Simulation summary

Q: What does rVV10 give for SbGaSSe2 (R3m)?
A: The theoretical minimum direct band gap is 0.850 eV.

Q: What does PET-MAD-S 1.6+D3(BJ) (machine-learned potential) give for hexagonal ordered RbCd$_{0.5}$Zn$_{0.5}$P (P$\bar{6}$m2)?
A: The C44 is 17.93 GPa, the Poisson's ratio (Voigt–Reuss–Hill average) is 0.223, the longitudinal sound velocity v$_{l}$ (polycrystalline) is 4.231 km s⁻¹, the transverse sound velocity v$_{t}$ of the polycrystalline aggregate is 2.526 km s⁻¹ and the elastic Debye temperature θ$_{D}$ is 275.7 K.

Q: What does PBEsol give for alpha-TiPt (-2% equibiaxial strain in (001)) (remark: without LO-TO splitting)?
A: The highest Γ-point phonon frequency is 281 cm^-1.

Q: What does PBEsol give for tetragonal Ru$_{2}$IrNi$_{2}$Al$_{5}$ (P4mm) (uniaxially strained by -3% along [100])?
A: The λ$_{e}$-ph is 0.260 and the 300 K electron mean free path is 11.64 nm.

Task: estimate the LDA result for tetragonal MoRh$_{6}$Ga (P4/mmm).
Answer: DOS within ~0.4 eV of E$_{F}$ 0.760 states/eV per atom

Q: What does HSE06 give for tetragonal Sc$_{3}$RhZn$_{2}$ (P4/mmm) (in the unit cell of Y$_{3}$RhZn$_{2}$)?
A: The theoretical E$_{gap}$ is 0.00 eV.

Q: What does vdW-DF3-opt1 give for CsMg4PAs2 (P4/mmm)?
A: The theoretical E$_{gap}$ is 1.27 eV.

Q: What does r2SCAN give for orthorhombic HfSc$_{2}$Mn$_{3}$Ge$_{3}$ (Amm2)?
A: The formation enthalpy is -0.67 eV atom⁻¹.

Q: What does r2SCAN give for monoclinic Sr$_{2}$SiF$_{8}$ (C2/m)?
A: The a-axis lattice constant is 9.675 Å, the b-axis length is 7.338 Å, the unit-cell parameter c is 4.643 Å, the ρ$_{calc}$ is 3.800 g/cm3, the average distance from each atom to its closest neighbor is 1.945 Å and the conventional-cell β is 109.6 °.

Task: estimate the SevenNet-0+D3(BJ) (machine-learned potential) result for monoclinic RhAlCl$_{6}$ (C2).
Answer: bulk modulus B$_{0}$ 17 GPa

Task: estimate the rMS-RPBEl result for monoclinic Y$_{2}$Ni$_{2}$CSi$_{2}$ (C2/m) (at 1.5 GPa).
Answer: DOS within ~0.2 eV of E$_{F}$ 0.608 states/eV per atom

Task: estimate the HSE06 result for cubic NbVMo$_{2}$ (Fm$\bar{3}$m).
Answer: atomic volume 15.3 Å^3/atom

Task: estimate the PBEsol result for trigonal MgBeZn$_{4}$Te$_{6}$ (P3m1).
Answer: C13 28.48 GPa, C33 93.36 GPa, C44 18.11 GPa, Poisson's ratio (Voigt–Reuss–Hill average) 0.303, longitudinal sound velocity v$_{l}$ (polycrystalline) 3.839 km s⁻¹ and transverse sound velocity v$_{t}$ of the polycrystalline aggregate 2.040 km s⁻¹

Q: What does PET-OMat-S (machine-learned potential) give for LiPd2Sn (Fm-3m)?
A: The atomic volume is 16.0 Å^3/atom.
In the lab, it shows a volume of 15.36 Å³/atom (diffraction).

Task: estimate the r2SCAN result for orthorhombic lithium hydrosulfide (Ama2) (in the unit cell of LiHSe).
Answer: static relative permittivity 5.9

Q: What does HSE06 give for tetragonal NiCu$_{2}$ (I4/mmm) (uniaxially strained by -0.8% along [110])?
A: The wavenumber of the lowest-lying optical phonon at the Brillouin zone centre (negative if imaginary) is 146.4 cm^-1.